Computed values

With DD-r2SCANH with spin-orbit coupling, we obtain for Hg3(AsO4)(BO3) (Pna21) a DD-r²SCANH direct–fundamental gap difference Eg,dir − Eg of 0.11 eV.
Calculations on NiVO4 (C2/m) with r²SCAN (remark: the magnetic order is undecided) yield a largest atom-resolved magnetic moment of 0.90 μ_B, a Js of 0.18 T, a magnitude of the spin polarization at the Fermi level of 100 % and an energy gain of the FM state over the most stable alternative spin configuration of 1 meV per magnetic atom.
Calculations on HfZrCu2Ga2 (P-6m2) with r²SCAN yield a volumetric mass density of 9.11 g/cm^3, a decomposition energy ΔEd (compound minus competing phases) of -2 meV/atom, a cohesive energy (E_coh) of 4.74 eV atom⁻¹ and a density of states at the Fermi level of 0.23 per eV per atom.
Calculations on Sr7MgHg8S16 (P-1) with HSEsol yield a calculated Eg (with SOC) of 3.08 eV, a volumetric mass density of 4.95 g/cm^3 and a decomposition energy ΔEd (compound minus competing phases) of 70 meV/atom.
Calculations on layered perovskite K2MgF4 with r²SCAN yield a r2SCAN high-frequency relative permittivity of 1.96.
Calculations on Na2Y2B2TeO10 (P21/c) with r2SCAN+rVV10 yield an E_form of -2.69 eV atom⁻¹.
With r2SCAN+rVV10, we obtain for KBa8Ag7Te8F8 (I-4m2) a volumetric mass density of 6.28 g/cm^3, a decomposition energy ΔEd (compound minus competing phases) of 33 meV/atom and a cohesive energy (E_coh) of 4.33 eV atom⁻¹.
Calculations on tetradymite-type Sb2Te2Se (R-3m) with HSE yield a calculated smallest direct gap of 0.39 eV and a calculated Eg (with SOC) of 0.09 eV. As measured, it has a band gap of 0.34 eV (296 K, optical transmission).
With the study of a defect in DD-RSH-CAM (with r2SCAN+rVV10's lattice and size correction), we obtain for the Li(i) defect in As4Se3 (Pnma) a donor ionisation energy EC − ED calculated with DD-RSH-CAM of 0.60 eV, a defect acceptor level above the VBM (DD-RSH-CAM) of 2.37 eV and a DD-RSH-CAM depth of the defect's deepest level from the nearer band edge of 0.60 eV.
With r²SCAN, we obtain for AgZn2InS4 (I-42m) a volumetric mass density of 4.56 g/cm^3, a decomposition energy ΔEd (compound minus competing phases) of 18 meV/atom and a cohesive energy (E_coh) of 3.26 eV atom⁻¹.
Calculations on Sc2ZrN3 (Immm) (temperature: 1600) with PET-MAD yield a spread in axial thermal expansivity (largest minus smallest) from 300 to 1600 K, by molecular dynamics with a foundation-model potential of 0.6 10⁻⁶/K.
Calculations on cubic double perovskite Ba2MgWO6 with r²SCAN yield a self-trapped electron level depth of 1.27 eV, an EST (electron) of 0.35 eV and a self-trapping energy EST of an electron polaron on a metal or metalloid atom of 0.35 eV.
With r2SCAN+rVV10, we obtain for SnSbSe2Cl (C2/m) an E_form of -0.55 eV atom⁻¹.
Calculations on HfNb2C3 (P-3m1) with r²SCAN yield a bulk modulus B0 of 289 GPa.
Calculations on HfMnGe (Pnma) with r²SCAN yield a largest atom-resolved magnetic moment of 3.31 μ_B, a Js of 0.00 T, a magnitude of the spin polarization at the Fermi level of 0.00 % and an energy gain of the FM state over the most stable alternative spin configuration of -34 meV per magnetic atom.
With r2SCAN+rVV10, we obtain for Na2Cu(C3H2O3N3)4·6H2O (P-1) an elongation of the Wulff shape of 1.24, a flatness of the equilibrium crystal shape of 1.94, a fractional area of the dominant set of symmetry-equivalent faces on the Wulff polyhedron of 35 %, a weighted surface energy of the Wulff shape of 0.34 J/m2, a formation energy at a particle size of 5 nm of -0.836 eV atom⁻¹ and a Wulff shape sphericity Ψ of 0.83.
Calculations on Ni3Pt4Ga (I4/mmm) with r²SCAN yield an E_form of -0.29 eV atom⁻¹.
With r²SCAN, we obtain for Yb5Si3 (P63/mcm) a volumetric mass density of 7.82 g/cm^3, a decomposition energy ΔEd (compound minus competing phases) of 54 meV/atom, a cohesive energy (E_coh) of 3.62 eV atom⁻¹ and a density of states at the Fermi level of 2.70 per eV per atom. In experiments on it, the density is 8.682 g/cm³ (X-ray).
Calculations on PdV2O6 (P42/mnm) with r2SCAN+U+rVV10 yield a total magnetic moment per atom of 0.00 μB/atom.
With r²SCAN, we obtain for the Mo3PdPtN(201) surface (P213) a workfunction of 4.40 eV.
Calculations on the ScIrAl(010) surface (Pnma) with r²SCAN yield a surface energy of 1.80 J/m2.
With r²SCAN, we obtain for the NaZnAs(001) surface (P4/nmm) a surface energy of 0.26 J/m2.
Calculations on K3BP2 (C2/c) with the study of doping limits (r2SCAN, against HSE06's band edges) yield an n-type doping limit below the conduction band minimum of -0.01 eV, a p-type doping limit above the VBM of -0.06 eV and a doping limit (lesser of n-type and p-type) of -0.06 eV.
Calculations on ScRh3Si2 (Imma) with r²SCAN yield an average formation energy E_f for a vacancy set of 1.82 eV.